Simulation summary

* RhPtAgAl (F4̄3m, No. 216), at 5 GPa: PET-MAD-S 1.6 (machine-learned potential) mean atomic volume 14.7 Å^3/atom
* Ti₃PtAu₂ (P4/mmm, No. 123), on the lattice of Sc3PtAu2: DFT-r2SCAN density of electronic states g(E) within roughly 0.2 eV on either side of the Fermi level 1.679 states/eV per atom
* LaCuSb2O7Cl (P4/mmm), at 12 GPa: DFT-r2SCAN (remark: doubtful: the average over energy may be far from the value at the Fermi level itself, and can even change the other way) density of electronic states g(E) within roughly 0.4 eV on either side of the Fermi level 0.071 states/eV per atom
* In₃Al₂AsSb₄ (Imm2, No. 44): DFT-HSE06 calculated min. direct gap 0.756 eV, median of the energy distribution of optical transitions 3.851 eV
* Ni₃Pt₅Si₄ (I4̄2m, No. 121), I-42m order with 75% unlike pairs: DFT (LDA) calculated Eg 0.00 eV
* SrMg₂Zn₂ (I4/mmm, No. 139): DFT-PBEsol density of electronic states g(E) within roughly 0.2 eV on either side of the Fermi level 0.586 states/eV per atom
* OsP (Pnma): DFT-r2SCAN ρ 12.97 g cm⁻³, ⟨dNN⟩ 2.320 Å, a 5.471 Å, b lattice parameter 3.520 Å, c lattice constant 5.881 Å, avg. NN distance at the Os site (6 neighbors) 2.468 Å
* C4H9As7 (P21/m): rVV10 formation energy per atom 0.25 eV atom⁻¹
* Ni₈Zn (I4/mmm, No. 139): MACE-MPA-0 (machine-learned potential) formation energy per atom -0.05 eV atom⁻¹
* Pd₃Au (Cmmm, No. 65): CHGNet 0.3.0 (machine-learned potential) bulk elastic modulus 150 GPa
* KNbO3 (P4mm), +3.6% shear strain between [110] and [001]: vdW-DF2 (remark: doubtful) orientationally averaged effective hole mass (harmonic average) 1.650 m_e
* CrMoN2 (Cm), on the lattice of CrNbN2: DFT-HSE06 net magnetization 0.00 μ_B/atom
* C3H9ClSn (P21/m), at 2 GPa: HSE06+D3 calculated min. direct gap 6.271 eV
* AuSnSb (F4̄3m, No. 216): DFT-PBEsol calculated Eg 0.00 eV
* CoPt₄ (I4/mmm, No. 139), no spin: DFT-PBEsol mean atomic volume 14.0 Å^3/atom
* Al₂B₆N₅P₃ (P3m1, No. 156), +2% uniaxial strain along [1-100], other dimensions held: r2SCAN0 calculated Eg 1.87 eV
* Hf₄ZnGaN₂ (P6̄m2, No. 187): rSCAN (remark: doubtful: it includes the strain energy of another functional's geometry) formation energy per atom -1.20 eV atom⁻¹
* ordered In₀.₂₅Al₀.₇₅P (Amm2, No. 38): MVS orientationally averaged effective hole mass (harmonic average) 0.371 m_e
* Au₂Ag₆Bi (Immm, No. 71): WC (remark: doubtful: it includes the strain energy of another functional's geometry) formation energy per atom 0.06 eV atom⁻¹
* Mg₂CuAlS₄ (I4̄2m, No. 121): PET-OMat-S (machine-learned potential) G_VRH 25.78 GPa, polycrystalline Young's modulus (Hill) 68.37 GPa, elastic stiffness constant C11 86.41 GPa, elastic stiffness constant C12 54.39 GPa, elastic stiffness constant C13 54.44 GPa, elastic stiffness constant C33 90.07 GPa
* AlCu5 (P2/m): DFT-PBEsol bulk elastic modulus 155 GPa
* Sr₂CaRuO₆ (I4/m, No. 87), -1.6% biaxial strain in the (001) plane: DFT-HSE06 largest atomic spin magnetic moment 1.176 Bohr magnetons, energy difference ΔE with respect to the unstrained lattice 5.042 meV/atom, average in-plane normal stress (+ tensile, − compressive) -3.831 GPa
* h-ZrRuP (P-62m), -1% biaxial strain in the (11-20) plane: DFT-PBEsol mean atomic volume 14.8 Å^3/atom
* Ge₂AlTaO₆ (R3̄, No. 148): r2SCAN+rVV10 a 4.955 Å, c lattice constant 38.86 Å, ρ 5.416 g cm⁻³, ⟨dNN⟩ 1.925 Å
* Ba2IrAu (R3m), +2.4% biaxial strain in the (0001) plane: DFT-r2SCAN (remark: doubtful) energy difference ΔE with respect to the unstrained lattice 11.37 meV/atom
* TlNbF₈ (Amm2, No. 38): DFT-PBEsol mean electronic dielectric constant ε∞ 3.039, static refractive index n(0) averaged over directions 1.743, frequency of the lowest Γ-point optical mode (negative values denote imaginary frequencies) 22.22 cm^-1
* HfTiP (P6̄2m, No. 189), +1% uniaxial strain along [11-20]: DFT-r2SCAN calculated Eg 0.00 eV
* bcc Pt: DFT-r2SCAN mean atomic volume 15.5 Å^3/atom; vs measured: Pt (Fm-3m): volume = 15.09 Å³/atom (diffraction)
* Y₄Au₄SiGe₃ (Cm, No. 8), -1.2% biaxial strain in the (010) plane: DFT-PBEsol calculated Eg 0.00 eV
* CaAuAs (P-6m2): PET-OMAD-S (machine-learned potential) formation energy per atom -0.83 eV atom⁻¹
* Na₄In₄Po₃Te (Cm, No. 8): DFT-PBEsol formation energy per atom -0.44 eV atom⁻¹
* PtLi (Pmmn): DFT-PBEsol ρ 11.97 g cm⁻³, ⟨dNN⟩ 2.496 Å, a 2.656 Å, b lattice parameter 4.152 Å, avg. NN distance at the Li site (12 neighbors) 2.721 Å